Computed values

rSCAN run on CuGe2Sn3O6 (P4mm) (remark: doubtful) finished: average DOS within approximately ±0.4 eV of the Fermi level = 0.119 states/eV per atom, spin polarization near the Fermi level = -7.62 %
GW (G₀W₀@LDA) run on 3C-SiC (F-43m), +1.5% biaxial strain in the (001) plane finished: computed electronic band gap = 2.02 eV [experiment: unstrained SiC (cubic 3C zincblende, F-43m): band gap 2.4 eV]
PBE run on C54 TiSi2, ε_[010] = +2.25%, uniaxial finished: average DOS within approximately ±0.2 eV of the Fermi level = 0.369 states/eV per atom
LDA run on ordered In0.75Ga0.25Se (P3m1), ε_[11-20] = +1%, uniaxial (remark: doubtful: the gap is so narrow that the bands may be crossed or inverted) finished: computed electronic band gap = 0.11 eV
PET-OMAD-S (machine-learned potential) run on GaAlSc2O6 (R3), +3.6% isotropic strain within the (0001) plane finished: cell volume per atom = 10.6 Å3/atom
HSE06 run on KCO2 (Pbam), sheared by +4.5% between the [010] and [001] axes finished: computed electronic band gap = 4.49 eV
r2SCAN run on FeI3O9 (P6_3) finished: net spin moment = 0.00 μ_B/atom
r2SCAN+D3(BJ) run on HfSSe (P3m1), -1.5% isotropic strain within the (0001) plane finished: cell volume per atom = 23.1 Å3/atom
PET-OMAD-S (machine-learned potential) run on Sn3Hf3N8 (P-6), with the lattice vectors of Ge3Sn3N8 (remark: without LO-TO splitting) finished: highest Γ-point phonon frequency = 924 1/cm
RPBE run on MoWCrO9 (P2/m) (remark: doubtful: it includes the strain energy of another functional's geometry) finished: formation energy from the elements = -1.54 eV per atom
PBE run on Ba2ZrTiO6 (Amm2) finished: lowest zone-center optical phonon frequency (negative if imaginary) = 81.42 1/cm
PET-OMAD-S (machine-learned potential) run on wurtzite GaP, -1.5% isotropic strain within the (0001) plane finished: total energy per atom referenced to zero strain = 5.350 meV atom⁻¹, ⟨σ∥⟩ (tension positive) = -2.939 GPa
LDA run on ordered Cd0.75Zn0.25Te (P3m1) (remark: doubtful: it includes the strain energy of another functional's geometry) finished: formation energy from the elements = -0.34 eV per atom
PBE run on ordered In0.5Ga0.5P (Pmn2_1), (001)-plane biaxial strain: -2.25%, cell clamped out of plane (remark: doubtful) finished: average high-frequency dielectric constant = 10.71, directionally averaged long-wavelength refractive index = 3.272
HSE06@PBE run on Y2ZnZrO6 (P21/c) finished: computed direct band gap = 5.001 eV
PBE+U run on Na2H2OS (Pm) finished: computed direct band gap = 2.990 eV